Calculated properties

At the DFT-r2SCAN level, bcc Co shows a largest atomic moment of 2.03 μB, a magnetisation of 2.04 T, a size of the spin polarisation at Fermi level of 72 % and a lead of parallel spins over the best other order of 324 meV per magnetic atom. Experimentally, Co (Im-3m) has an ordered moment of 1.7 μB (film, for Co). Experimentally, Co (bcc, Im-3m) has a saturation magnetisation of 0.901 T (1.1 nm film on GaAs(001)).
According to DFT-r2SCAN, V2TiO4 (C2/m, No. 12) has a largest atomic moment of 1.78 μB, a magnetisation of 0.00 T and a lead of parallel spins over the best other order of -190 meV per magnetic atom.